Computed values

Q: What does DFT (LDA) give for Ag3Au (#65)?
A: The a is 5.678 Å, the lattice parameter b is 8.036 Å and the c lattice constant is 2.834 Å.

Q: What does DFT (r2SCAN) give for CuNiSb2 (#164)?
A: The a is 4.063 Å, the c lattice constant is 5.109 Å, the D_calc is 8.316 g cm⁻³, the mean nearest-neighbor separation is 2.584 Å and the shortest interatomic distance is 2.554 Å.
When it is measured, a = 4.051, c = 5.138 Å (diffraction).

Task: estimate the DFT (r2SCAN) result for O substituting for N in GeSi2N4 (I41/amd) (1 in 16).
Answer: a 5.604 Å, c lattice constant 7.942 Å, doped-site bond distance d_avg, averaged over the 4 nearest neighbours 1.928 Å and change in average atomic volume 1.634 %

Task: estimate the DFT (PBEsol) result for Mg3CTe (#221).
Answer: a 4.458 Å

Q: What does rev-vdW-DF2 give for TaMoSe4 (P-3m1)?
A: The a is 3.377 Å and the c lattice constant is 25.89 Å.

Q: What does DFT (PBEsol) give for arsenic on the germanium site (As_{Ge}) in GeSi5 (#10) (1 of 4 replaced)?
A: The a is 6.691 Å, the lattice parameter b is 3.864 Å, the c lattice constant is 9.451 Å, the doped-site bond distance d_avg, averaged over the 4 nearest neighbours is 2.450 Å and the change in average atomic volume is -0.330 %.

Task: estimate the rev-vdW-DF2 result for phosphorus on the sulfur site (P_{S}) (next to 3 Mo) in ordered Mo0.5W0.5S2 (#187) (biaxial ε_∥ = -1% on (0001), doping level 1/16).
Answer: a 3.119 Å, c lattice constant 12.23 Å, doped-site bond distance d_avg, averaged over the 3 nearest neighbours 2.408 Å and change in average atomic volume -1.769 %

Q: What does DFT (PBE) give for Ti3Ta3Al2C4 (P-3m1)?
A: The a is 3.097 Å and the c lattice constant is 18.93 Å.